{"formula": "GeSiO₄", "sg": "Cmmm", "case": "pressurized to 4 GPa", "xc": "DFT (PBE)", "lattice parameter a [Å]": 6.086, "cell parameter along the b axis [Å]": 6.156, "unit-cell edge length c [Å]": 2.793, "crystallographic density Dx [g/cm³]": 5.227, "average distance from each atom to its closest neighbor [Å]": 1.815, "distance from silicon to the closest atom in its first coordination shell [Å]": 1.804}
{"formula": "SrAl₂TiO₆", "sg": "P4/mmm", "xc": "DFT (PBEsol)", "crystallographic density Dx [g/cm³]": 4.834, "average distance from each atom to its closest neighbor [Å]": 1.960, "lattice parameter a [Å]": 3.662, "unit-cell edge length c [Å]": 7.311, "average Sr-site bond length (12 nearest neighbors) [Å]": 2.712}
{"formula": "TiVO4", "sg": "I-4m2", "case": "at 4 GPa", "xc": "DFT (PBEsol)", "ΔV/V [%]": -2.463}
{"formula": "Ca₂In₂O₅", "sg": "C2/c", "xc": "SevenNet-l3i5 (machine-learned potential)", "average volume per atom [Å^3/atom]": 14}
{"formula": "Ta2NbCN2", "sg": "Cm", "xc": "PW91", "remark": "doubtful: it includes the strain energy of another functional's geometry", "formation energy from the elements [eV atom⁻¹]": -0.9}
{"formula": "Ga₂AlAs₃", "sg": "P3m1", "case": "biaxially strained by -0.8% in the (101̄0) plane", "xc": "GW (G₀W₀@PBE)", "calculated direct gap Eg,dir [eV]": 1.251}
{"formula": "TaSi₄C₅", "sg": "P3m1", "case": "biaxially strained by +0.75% in the (0001) plane", "xc": "r2SCAN meta-GGA", "strain perpendicular to the (0001) plane [%]": -0.267}
{"formula": "Ga₂SeS", "sg": "P3̄m1", "xc": "RPBE+D3", "wavenumber of the lowest-lying optical phonon at the Brillouin zone centre (negative if imaginary) [1/cm]": 22.12}
{"formula": "W₂MoSi₆", "sg": "C222", "case": "uniaxial strain ε = -0.75% along [100]", "xc": "PET-OMAD-S (machine-learned potential)", "average volume per atom [Å^3/atom]": 13}
{"formula": "Ga₂TeSe", "sg": "P6̄m2", "xc": "DFT-LDA", "remark": "doubtful: it includes the strain energy of another functional's geometry", "formation energy from the elements [eV atom⁻¹]": -0.4}
{"formula": "Pb2HfTiO6", "sg": "P4/mmm", "case": "at 20 GPa", "xc": "PBE0", "calculated band gap Eg [eV]": 3.4}
{"formula": "GaAlAs₂", "sg": "Cm", "xc": "DFT-LDA", "formation energy from the elements [eV atom⁻¹]": -0.4}
{"formula": "Ge₂Ga₂S₅", "sg": "P3̄m1", "xc": "DFT-LDA", "wavenumber of the lowest-lying optical phonon at the Brillouin zone centre (negative if imaginary) [1/cm]": -80.16}
{"formula": "Al₆PAs₃Sb₂", "sg": "Pmm2", "xc": "PBEsol+D3", "formation energy from the elements [eV atom⁻¹]": -0.3}
{"formula": "LiCu₃In₂", "sg": "P3̄m1", "xc": "PET-MAD-S 1.6 (machine-learned potential)", "average volume per atom [Å^3/atom]": 18}
{"formula": "VAlO₃", "sg": "R32", "case": "biaxially strained by +1.5% in the (0001) plane", "xc": "SCAN", "magnetic moment per atom [Bohr magnetons per atom]": 0.4}
{"formula": "Cu2AlGaO4", "sg": "P312", "xc": "HSE06 hybrid DFT", "remark": "doubtful: it includes the strain energy of another functional's geometry", "ΔE vs. P3̄m1 order [meV/atom]": -4.109}
{"formula": "Sr₂ZrTiO₆", "sg": "Fm3̄m", "xc": "DFT (PBE)", "crystallographic density Dx [g/cm³]": 5.118, "average distance from each atom to its closest neighbor [Å]": 2.160, "lattice parameter a [Å]": 8.105, "average Sr-site bond length (5 nearest neighbors) [Å]": 2.866}
{"formula": "delta-AuSn", "case": "biaxially strained by -4.5% in the (112̄0) plane", "xc": "WC", "average DOS within approximately ±0.2 eV of the Fermi level [states/eV per atom]": 0.365, "E_strain [meV/atom]": 41.01, "average in-plane stress (tensile positive) [GPa]": -6.459}
{"formula": "HfZrTi₂Re₈", "sg": "P3m1", "xc": "r²SCAN+rVV10", "average DOS within approximately ±0.4 eV of the Fermi level [states/eV per atom]": 0.913}
{"formula": "LaHg₂", "sg": "P6/mmm", "case": "biaxially strained by -1% in the (0001) plane", "xc": "DFT (PBEsol)", "average volume per atom [Å^3/atom]": 25, "expt.": "unstrained LaHg2 (P6/mmm): volume = 25.83 Å³/atom (diffraction)"}
{"formula": "MgAgZnGe", "sg": "F4̄3m", "case": "same cell size and shape as MgAgZnSn", "xc": "optB88-vdW", "average DOS within approximately ±0.2 eV of the Fermi level [states/eV per atom]": 0.486, "avg. Fermi velocity vF [10⁵ m/s]": 9.661}
{"formula": "Sc3NO3", "sg": "R-3m", "xc": "PBEsol+U", "hole effective mass mh* harmonically averaged over directions [m_0]": 0.797}
{"formula": "AsSbSTe₂", "case": "free-standing 2D crystal", "xc": "LAK", "remark": "doubtful", "E_vac − E_CBM [eV]": 4.8}
{"formula": "CuAlCr₄S₈", "sg": "F4̄3m", "case": "biaxially strained by -1% in the (111) plane", "xc": "DFT (PBEsol)", "average volume per atom [Å^3/atom]": 17}
{"formula": "CSiO₄", "sg": "F4̄3m", "xc": "MACE-MPA-0 (machine-learned potential)", "remark": "without LO-TO splitting", "highest phonon wavenumber at q = 0 (without LO–TO splitting) [1/cm]": 1299}
{"formula": "SnSi₇", "sg": "Cm", "case": "same cell size and shape as Si₇Ge", "xc": "vdW-DF2", "calculated band gap Eg [eV]": 0.3}
{"formula": "LaFe₃Si₂", "sg": "P6/mmm", "case": "biaxially strained by -1.2% in the (0001) plane", "xc": "MACE-MPA-0 (machine-learned potential)", "E_strain [meV/atom]": 3.443, "average in-plane stress (tensile positive) [GPa]": -3.185}
{"formula": "In₂AlP₂As", "sg": "P3m1", "xc": "PET-OMat-S (machine-learned potential)", "average volume per atom [Å^3/atom]": 25}
{"formula": "Pb₃SnSe₄", "sg": "P4/mmm", "case": "uniaxial strain ε = +2.4% along [110]", "xc": "DFT (PBE)", "lattice parameter a [Å]": 4.412, "unit-cell edge length c [Å]": 12.38, "crystallographic density Dx [g/cm³]": 7.281, "average distance from each atom to its closest neighbor [Å]": 3.067, "distance from tin to the closest atom in its first coordination shell [Å]": 3.048, "longest Sn bond length in the first coordination shell [Å]": 3.159}
{"formula": "hexagonal copper monoselenide", "case": "biaxially strained by +1.6% in the (0001) plane, cell otherwise fixed", "xc": "DFT (PBEsol)", "average DOS within approximately ±0.4 eV of the Fermi level [states/eV per atom]": 0.360, "E_strain [meV/atom]": 6.258, "average in-plane stress (tensile positive) [GPa]": 3.246}
{"formula": "ZnBi₂TiO₆", "sg": "R3", "xc": "HSEsol", "calculated band gap Eg [eV]": 3.9}